DFT results

* C₄H₆Se₄ (P2₁/c, monoclinic): rVV10 (remark: doubtful: the cells may differ in a second way, such as a distortion that only some of them made, so their differences needn't come from the stated change) Hill shear modulus 8.00 GPa, Young's modulus (Voigt–Reuss–Hill average) 21.02 GPa
* Fe5 Si1 Zn2 (Cmmm, orthorhombic): PET-OMat-S (machine-learned potential) (remark: not the ground state) Hill shear modulus 44.33 GPa, Young's modulus (Voigt–Reuss–Hill average) 120.6 GPa, highest Gamma-point phonon wavenumber of the calculated cell 344.1 1/cm, νH 0.360, longitudinal sound speed in the polycrystalline material 5.178 km/s, polycrystalline transverse sound velocity 2.419 km/s
* B1 La2 Pd4 Pt2 (I4/mmm, tetragonal): PET-MAD-S 1.6 (machine-learned potential) Hill shear modulus 15.47 GPa, Young's modulus (Voigt–Reuss–Hill average) 44.64 GPa, second-order elastic constant C11 156.3 GPa, second-order elastic constant C12 139.2 GPa, second-order elastic constant C13 102.6 GPa, second-order elastic constant C33 173.6 GPa
* B19 VPt: PET-OMat-S (machine-learned potential) Hill shear modulus 99.53 GPa, Young's modulus (Voigt–Reuss–Hill average) 257.8 GPa, νH 0.295, longitudinal sound speed in the polycrystalline material 4.888 km/s, polycrystalline transverse sound velocity 2.637 km/s, elastic Debye temperature θD 361.3 K
* Hg1 S1 Se1 Zn1 (P6₃mc, hexagonal): MACE-MPA-0 (machine-learned potential) Hill shear modulus 18.79 GPa, Young's modulus (Voigt–Reuss–Hill average) 50.32 GPa, second-order elastic constant C11 76.47 GPa, second-order elastic constant C12 41.68 GPa, second-order elastic constant C13 33.19 GPa, second-order elastic constant C33 101.4 GPa
* Ni4 Pd1 Pt2 (C2/m, monoclinic): PET-OMat-S (machine-learned potential) Hill shear modulus 66.27 GPa, Young's modulus (Voigt–Reuss–Hill average) 179.2 GPa, νH 0.352, longitudinal sound speed in the polycrystalline material 4.652 km/s, polycrystalline transverse sound velocity 2.224 km/s, elastic Debye temperature θD 317.1 K
* Hg1 Se3 Te1 Zn3 (Imm2, orthorhombic): Stillinger-Weber (force field) Hill shear modulus 26.83 GPa, Young's modulus (Voigt–Reuss–Hill average) 70.74 GPa, νH 0.318, longitudinal sound speed in the polycrystalline material 4.026 km/s, polycrystalline transverse sound velocity 2.079 km/s, elastic Debye temperature θD 235.6 K
* Cs2 H5 Na1 Nb1 O1 (I4mm, tetragonal): SevenNet-0 (machine-learned potential) Hill shear modulus 5.77 GPa, Young's modulus (Voigt–Reuss–Hill average) 14.83 GPa, second-order elastic constant C11 20.98 GPa, second-order elastic constant C12 5.95 GPa, second-order elastic constant C13 8.75 GPa, second-order elastic constant C33 15.20 GPa
* Co1 Cu1 In1 Sb1 (P2/m, monoclinic): SevenNet-0 (machine-learned potential) Hill shear modulus 26.89 GPa, Young's modulus (Voigt–Reuss–Hill average) 73.60 GPa, νH 0.369, longitudinal sound speed in the polycrystalline material 3.962 km/s, polycrystalline transverse sound velocity 1.808 km/s, elastic Debye temperature θD 231.0 K
* As4 S1 Te2 (R-3m, rhombohedral): PET-OMat-S+D3(BJ) (machine-learned potential) (remark: doubtful: it relaxed to a cell whose proportions differ from the given one's by over 8%) Hill shear modulus 33.65 GPa, Young's modulus (Voigt–Reuss–Hill average) 83.90 GPa, second-order elastic constant C11 112.0 GPa, second-order elastic constant C12 33.08 GPa, second-order elastic constant C13 38.58 GPa, second-order elastic constant C33 65.88 GPa
* Au1 Cu1 In3 (P2/m, monoclinic): MACE-MPA-0 (machine-learned potential) Hill shear modulus 9.43 GPa, Young's modulus (Voigt–Reuss–Hill average) 26.66 GPa, νH 0.414, longitudinal sound speed in the polycrystalline material 2.659 km/s, polycrystalline transverse sound velocity 1.020 km/s, elastic Debye temperature θD 122.6 K
* C12H4F4At2O2 (P-1): r²SCAN+D3(BJ) Hill shear modulus 4.07 GPa, Young's modulus (Voigt–Reuss–Hill average) 10.80 GPa, νH 0.328
* O8 Sn1 Ti2 Zn2 (C2/m, monoclinic): PBEsol Hill shear modulus 43.76 GPa, Young's modulus (Voigt–Reuss–Hill average) 119.0 GPa, νH 0.360, longitudinal sound speed in the polycrystalline material 6.177 km/s, polycrystalline transverse sound velocity 2.892 km/s
* C2 Mn4 P1 Se1 (P-6m2, hexagonal): HSE06 (remark: doubtful) Hill shear modulus 49.25 GPa, Young's modulus (Voigt–Reuss–Hill average) 126.6 GPa, second-order elastic constant C11 156.1 GPa, second-order elastic constant C12 70.69 GPa, second-order elastic constant C13 62.08 GPa, second-order elastic constant C33 183.1 GPa
* Mo3Te2S2 (C2/m): MACE-MPA-0 (machine-learned potential) Hill shear modulus 47.63 GPa, Young's modulus (Voigt–Reuss–Hill average) 120.4 GPa, νH 0.264, longitudinal sound speed in the polycrystalline material 4.494 km/s, polycrystalline transverse sound velocity 2.546 km/s, elastic Debye temperature θD 312.6 K
* Ir1 K1 S2 (P-3m1, trigonal): PBEsol Hill shear modulus 41.55 GPa, Young's modulus (Voigt–Reuss–Hill average) 105.8 GPa, second-order elastic constant C11 165.6 GPa, second-order elastic constant C12 58.87 GPa, second-order elastic constant C13 39.03 GPa
* Be1 Ge1 Na2 P2 (P3m1, trigonal): PET-OMAD-S (machine-learned potential) Hill shear modulus 34.92 GPa, Young's modulus (Voigt–Reuss–Hill average) 82.97 GPa, second-order elastic constant C11 130.2 GPa, second-order elastic constant C12 24.41 GPa, second-order elastic constant C13 10.44 GPa, second-order elastic constant C33 69.98 GPa
* Cl1 S1 Sc1 (Pmmn, orthorhombic): rev-vdW-DF2 Hill shear modulus 21.93 GPa, Young's modulus (Voigt–Reuss–Hill average) 53.61 GPa, νH 0.222
* Lu2 Ni2 O7 (Fd-3m, cubic): BEEF-vdW Hill shear modulus 102.0 GPa, Young's modulus (Voigt–Reuss–Hill average) 257.7 GPa, second-order elastic constant C11 308.7 GPa, second-order elastic constant C12 116.8 GPa, second-order elastic constant C44 106.3 GPa
* Co4 Cu3 (I4/mmm, tetragonal), fixed Co₄Pt₃ cell: EAM (force field) Hill shear modulus 29.54 GPa, Young's modulus (Voigt–Reuss–Hill average) 80.68 GPa, second-order elastic constant C11 130.8 GPa, second-order elastic constant C12 63.80 GPa, second-order elastic constant C13 101.9 GPa, second-order elastic constant C33 134.6 GPa
* half-Heusler UPtSn: MACE-MPA-0 (machine-learned potential) Hill shear modulus 38.57 GPa, Young's modulus (Voigt–Reuss–Hill average) 102.7 GPa, second-order elastic constant C11 149.8 GPa, second-order elastic constant C12 77.57 GPa, second-order elastic constant C44 40.28 GPa, νH 0.332
* Cs2 H2 S1 Se1 (P-1, triclinic), ordering with P-1 symmetry, 100% of pairs unlike: r2SCAN Hill shear modulus 3.80 GPa, Young's modulus (Voigt–Reuss–Hill average) 10.19 GPa, highest Gamma-point phonon wavenumber of the calculated cell 2656 1/cm, νH 0.342, longitudinal sound speed in the polycrystalline material 2.212 km/s, polycrystalline transverse sound velocity 1.084 km/s
* As2 Se1 Te2 (R-3m, rhombohedral), fixed Sc₂SeTe₂ cell: r²SCAN+rVV10 Hill shear modulus 20.05 GPa, Young's modulus (Voigt–Reuss–Hill average) 48.61 GPa, second-order elastic constant C11 96.48 GPa, second-order elastic constant C12 17.91 GPa, second-order elastic constant C13 12.51 GPa
* Ir3Al3Si (R-3m), on the lattice of Co3Al3Si: PET-OMat-S (machine-learned potential) Hill shear modulus 162.0 GPa, Young's modulus (Voigt–Reuss–Hill average) 431.3 GPa, second-order elastic constant C11 695.0 GPa, second-order elastic constant C12 335.6 GPa, second-order elastic constant C13 285.8 GPa, second-order elastic constant C33 641.8 GPa
* Nb1 Ta2 W5 (Pm, monoclinic): MACE-MPA-0 (machine-learned potential) Hill shear modulus 110.0 GPa, Young's modulus (Voigt–Reuss–Hill average) 295.1 GPa, νH 0.342, longitudinal sound speed in the polycrystalline material 5.186 km/s, polycrystalline transverse sound velocity 2.545 km/s, elastic Debye temperature θD 332.2 K
* Np (P4/nmm, tetragonal): CHGNet 0.3.0 (machine-learned potential) Hill shear modulus 28.69 GPa, Young's modulus (Voigt–Reuss–Hill average) 82.91 GPa, energy difference ΔE with respect to the Pnma phase 32.90 meV atom⁻¹, νH 0.445, longitudinal sound speed in the polycrystalline material 3.680 km/s, polycrystalline transverse sound velocity 1.161 km/s [observed: Np (Pnma): shear modulus = 82 GPa (polycrystal, 298 K, From ultrasonic shear speed), Young's modulus = 200 GPa (polycrystal, 298 K, From ultrasonic longitudinal and shear speeds), Poisson's ratio = 0.22 (polycrystal, 298 K, From ultrasonic longitudinal and shear speeds), longitudinal speed of sound = 3.34 km/s (polycrystal, 298 K, Ultrasonic pulse overlap), transverse speed of sound = 2 km/s (polycrystal, 298 K, Ultrasonic pulse overlap)]
* Ni3 Rh2 (I4/mmm, tetragonal): PET-OMat-S (machine-learned potential) Hill shear modulus 92.68 GPa, Young's modulus (Voigt–Reuss–Hill average) 242.4 GPa, second-order elastic constant C11 347.4 GPa, second-order elastic constant C12 127.5 GPa, second-order elastic constant C13 177.8 GPa, second-order elastic constant C33 243.8 GPa
* Al2 Ge1 Sn1 Sr3 (Imm2, orthorhombic): PET-OMat-S (machine-learned potential) Hill shear modulus 26.52 GPa, Young's modulus (Voigt–Reuss–Hill average) 64.41 GPa, νH 0.214, longitudinal sound speed in the polycrystalline material 4.292 km/s, polycrystalline transverse sound velocity 2.588 km/s, elastic Debye temperature θD 272.8 K
* Mo6 W1 (I4/mmm, tetragonal): EAM (force field) Hill shear modulus 127.5 GPa, Young's modulus (Voigt–Reuss–Hill average) 331.4 GPa, second-order elastic constant C11 465.9 GPa, second-order elastic constant C12 181.2 GPa, second-order elastic constant C13 181.4 GPa, second-order elastic constant C33 466.1 GPa
* Hg1 Pb1 S2 (C2/m, monoclinic): MACE-MPA-0 (machine-learned potential) Hill shear modulus 8.51 GPa, Young's modulus (Voigt–Reuss–Hill average) 24.26 GPa, νH 0.426, longitudinal sound speed in the polycrystalline material 2.852 km/s, polycrystalline transverse sound velocity 1.025 km/s, elastic Debye temperature θD 119.8 K
* Mg1 Mn1 Ru2 (R-3m, rhombohedral): PET-OMat-S (machine-learned potential) Hill shear modulus 70.11 GPa, Young's modulus (Voigt–Reuss–Hill average) 186.3 GPa, highest Gamma-point phonon wavenumber of the calculated cell 358.5 1/cm, νH 0.329, longitudinal sound speed in the polycrystalline material 5.701 km/s, polycrystalline transverse sound velocity 2.879 km/s
* Ru3 Ta1 (Pm-3m, cubic), fixed VRu₃ cell: PET-OMat-S (machine-learned potential) Hill shear modulus 149.4 GPa, Young's modulus (Voigt–Reuss–Hill average) 395.0 GPa, second-order elastic constant C11 488.9 GPa, second-order elastic constant C12 309.9 GPa, second-order elastic constant C44 210.6 GPa, νH 0.322